HSE06+D3 predicts that CTe2 [Pbcn, no. 60] (pressurized to 2 GPa) has a calculated band gap of 0.59 eV.

DFT-PBEsol predicts that NaBiSn2O6 [Cmm2, no. 35] has a calculated band gap of 1.36 eV.

PBEsol+D3 predicts that Rb2AgAuCl5F [Fmm2, no. 42] (in the Cs2AgAuCl5F lattice) has a calculated band gap of 0.35 eV.

r2SCAN-L gives delta′-NbN [P63/mmc, no. 194] (+1.12% shear deformation between [0001] and [1-100]) a calculated band gap of 0.00 eV. Measurements on unstrained NbN (phase not stated) find a band gap of 0 eV (a metal, no gap).

rVV10 predicts that Co2NiGa3 [P4/mmm] (-1.5% biaxial strain in the (001) plane, other dimensions held) has a calculated band gap of 0.00 eV.

DFT (LDA) predicts that RbLiTeBr4Cl2 [C2, no. 5] has a calculated band gap of 2.58 eV.

AM05 gives ScAgSe2 [P-3m1] (+2.25% biaxial strain in the (10-10) plane, other dimensions held) a calculated band gap of 0.61 eV.

DFT (LDA) predicts that Y2ZnIn [Amm2, no. 38] has a calculated band gap of 0.00 eV.

hybrid DFT (HSE06) gives Ti7Ni [I4/mmm] a calculated band gap of 0.00 eV.

hybrid DFT (HSE06) predicts that ZnAg2Mn2O6 [R-3, no. 148] has a calculated band gap of 2.54 eV.

rev-vdW-DF2 predicts that HfTi2Te6 [P-31m, no. 162] has a calculated band gap of 0.00 eV.

hybrid DFT (HSE06) gives Si2GeC3 [Cm, no. 8] (ordered, space group Cm, 36% unlike pairs) a calculated band gap of 2.72 eV.

DFT-PBEsol predicts that Ni7CuIn4 [P-6m2] has a calculated band gap of 0.00 eV.

DFT-PBEsol gives Y3CuO6 [P-1, no. 2] a calculated band gap of 0.85 eV.

DFT (r2SCAN) gives SrCuSeF [P4/nmm, no. 129] a calculated band gap of 1.76 eV. In the lab, SrCuSeF (P4/nmm) shows a band gap of 2.8 eV (film, UV-vis-NIR optical transmission).

r2SCAN+D3(BJ) gives AuC4P3 [Ima2, no. 46] a calculated band gap of 0.00 eV.